Compound; Symmetry; System; lab value; Functional; Remark; Result
Ag4Ba3Ge6Pd2; I4/mmm, no. 139; -; -; r²SCAN; -; volume 22.4 Å³/atom
Au2SnY2; P4/mbm, no. 127; -; -; r²SCAN; -; volume 23.4 Å³/atom
H2O2V; P-3m1, no. 164; -; -; HSE06+D3; -; "calculated minimum direct band gap 2.92 eV; ρ_calc 3.54 g/cm³"
Cs5F10Fe2N3; C2/m, no. 12; -; -; r²SCAN+U; -; "ρ_calc 3.81 g/cm³; decomposition energy ΔE_d (compound minus competing phases) 135 meV atom⁻¹"
Ta2O5; Pmmn; -; Ta2O5 (phase not stated): formation enthalpy = -489 kcal/mol, or -3.029 eV/atom (298 K); r²SCAN; -; heat of formation -3.08 eV atom⁻¹
O4SZn; P-421c, no. 114; no spin; O4SZn (Pnma): volume = 11.48 Å³/atom (diffraction); r²SCAN; -; volume 18.3 Å³/atom
Nb4NiSi; P4/mcc, no. 124; -; band gap = 0 eV (a metal, no gap); GGA-PBE; -; calculated bandgap 0.00 eV
ClCs2Cu4F11; C2, no. 5; -; -; HSE; -; calculated bandgap 2.07 eV
BaKO4Ru; Cmcm, no. 63; -; -; r²SCAN; -; heat of formation -1.91 eV atom⁻¹
Cs4F6Sn; Imm2, no. 44; -; -; r²SCAN+rVV10; -; magnetization M 0.00 μB/atom
LiV2O5; P21/m; -; -; r²SCAN+U; -; magnetization M 0.00 μB/atom
Pd3Sb; Pmma, no. 51; -; -; r²SCAN; -; magnetization M 0.00 μB/atom
HNdO2; P21, no. 4; -; HNdO2 (monoclinic, P21/m): density = 5840 kg/m³; r²SCAN+rVV10; -; "ρ_calc 5.94 g/cm³; decomposition energy ΔE_d (compound minus competing phases) -24 meV atom⁻¹"
GaN5Zn2Zr2; R3m, no. 160; -; -; r²SCAN with spin-orbit coupling; -; electronic band gap E_g at the r²SCAN+SOC level 2.29 eV
RuRh4Ga5; C2/m; -; -; r²SCAN; -; heat of formation -0.69 eV atom⁻¹
Fe2O6TcZn; R3, no. 146; -; -; r²SCAN; -; volume 10.4 Å³/atom
AsFeRh; Pnma, no. 62; -; -; r²SCAN; -; "ρ_calc 9.01 g/cm³; decomposition energy ΔE_d (compound minus competing phases) 187 meV atom⁻¹; density of states at the Fermi level 0.52 per eV per atom"
FeLi2N2; Ibam, no. 72; -; -; HSE; -; calculated minimum direct band gap 1.72 eV
BiF8NaPd2; I422, no. 97; -; -; HSE; -; calculated minimum direct band gap 3.30 eV
NaO6Ti2V; Amm2, no. 38; -; -; r²SCAN; the magnetic order is undecided; magnetization M 0.20 μB/atom
Ga3Ni5; Pmm2, no. 25; -; -; r²SCAN; -; heat of formation -0.30 eV atom⁻¹
Ta3Ru5B2; P4/mbm; -; -; GGA-PBE; -; volume 13.4 Å³/atom
K2B12H12; Fm-3; -; -; diffusion Monte Carlo on cohesion (with LDA's fixed nodes); -; DMC cohesive energy 4.36 eV atom⁻¹
In2S4Sr; Cmcm, no. 63; -; -; r²SCAN+rVV10; -; "ρ_calc 4.70 g/cm³; cohesive energy per atom 4.06 eV atom⁻¹"
CaCo2Ni3; P6/mmm, no. 191; -; -; r²SCAN; -; "ρ_calc 6.70 g/cm³; decomposition energy ΔE_d (compound minus competing phases) 122 meV atom⁻¹; cohesive energy per atom 4.20 eV atom⁻¹; density of states at the Fermi level 1.39 per eV per atom"
BiCs6Pt; Fm-3m, no. 225; -; -; r²SCAN; -; calculated bandgap 0.00 eV
antifluorite Na2Po; -; -; -; r²SCAN+rVV10; -; calculated bandgap 1.79 eV
ScSn2; I41/amd; -; -; r²SCAN; -; magnetization M 0.00 μB/atom
GeScTe; P4/nmm, no. 129; -; -; r²SCAN; -; calculated bandgap 0.00 eV
Cs2HfTe3; C2/c; -; -; r²SCAN+rVV10; -; magnetization M 0.00 μB/atom
LuThIr; Pnma; -; -; r²SCAN; -; heat of formation -0.80 eV atom⁻¹
IrMoOs2; Cmcm, no. 63; -; -; GGA-PBE; -; "ρ_calc 19.00 g/cm³; decomposition energy ΔE_d (compound minus competing phases) -37 meV atom⁻¹; cohesive energy per atom 7.82 eV atom⁻¹; density of states at the Fermi level 0.46 per eV per atom"